First-principles data

With r2SCAN, we obtain for Mg₂Sc₃TiS₈ (space group R-3m, rhombohedral) an E_f of -1.94 eV/atom.
With r2SCAN+rVV10, we obtain for GeNbTe6 (space group Pm) an E_f of -0.14 eV/atom.
Calculations on Zr(HPO₄)₂ (space group I4₁cd, tetragonal) with r2SCAN yield an E_f of -2.44 eV/atom. In the lab, Zr(HPO4)2 (phase not stated) shows a formation enthalpy of -3167.9 kJ/mol (298 K).
Calculations on BaMg4Ge3 (space group P4/mmm) with r2SCAN+rVV10 yield an E_f of -0.49 eV/atom.
Calculations on SrCeO3 (space group Pnma) with HSE06 yield an E_f of -3.20 eV/atom. Experiment gives SrCeO3 (Pnma) a formation enthalpy of -1687 kJ/mol, or -3.497 eV/atom (298.15 K, solution calorimetry in HCl + KI).
Calculations on LuTe₃ (space group Cmcm, orthorhombic) with optB86b-vdW yield an E_f of -0.83 eV/atom.
With r2SCAN, we obtain for Ta₅Ge₃ (space group P6₃/mcm, hexagonal) an E_f of -0.32 eV/atom.
Calculations on Ba2Y(BO3)2Cl (space group P21/m) with r2SCAN yield an E_f of -3.20 eV/atom.
With r2SCAN, we obtain for Sc2Ni3Ge5 (space group Cmc21) an E_f of -0.53 eV/atom.
Calculations on CaNiGe (space group P4/nmm, tetragonal) with revTPSS yield an E_f of -0.56 eV/atom.
Calculations on Ti(CO₃)₂ (space group Pa-3, cubic) with r2SCAN yield an E_f of -1.98 eV/atom.
With r2SCAN+rVV10, we obtain for Ir2SnSb (space group Pmc21) an E_f of -0.27 eV/atom.